DFT results

* Hf2FeCo3 [P63/mmc]: DFT-PBEsol total magnetic moment per atom 0.3 Bohr magnetons per atom
* FeCo4Ga3 [R-3m], -3% biaxial strain in (0001), no Poisson relaxation: DFT-PBEsol total magnetic moment per atom 0.6 Bohr magnetons per atom
* Co4Rh [I4/m], under 8 GPa pressure: DFT-PBEsol total magnetic moment per atom 1.4 Bohr magnetons per atom
* Na2OsCl6 [R-3], -0.5% biaxial strain parallel to (0001): PBEsol+SOC total magnetic moment per atom 0.2 Bohr magnetons per atom
* Ti2VPd12 [I4/m]: DFT-PBEsol total magnetic moment per atom 0.1 Bohr magnetons per atom
* Fe2CoPd [Cmmm], +1% biaxial strain parallel to (001): DFT-r2SCAN total magnetic moment per atom 2.0 Bohr magnetons per atom
* EuCo4P3 [P4/mmm], using the EuCu4P3 cell parameters: optPBE-vdW total magnetic moment per atom 1.0 Bohr magnetons per atom
* Zr2FeIr2CoGa2 [P-4m2]: PBEsol+SOC total magnetic moment per atom 0.1 Bohr magnetons per atom
* NbIr2Fe [Cmcm]: DFT-PBEsol total magnetic moment per atom 0.2 Bohr magnetons per atom
* MnCo2B4 [Immm]: DFT-HSE06 total magnetic moment per atom 0.6 Bohr magnetons per atom
* L10 CoPt [P4/mmm], +1.12% shear strain between [100] and [001]: SOGGA total magnetic moment per atom 1.1 Bohr magnetons per atom; vs lab value: unstrained CoPt (P4/mmm): net moment = 1.2 μB/atom
* FeTl3 [P42/mnm]: AM05 total magnetic moment per atom 0.6 Bohr magnetons per atom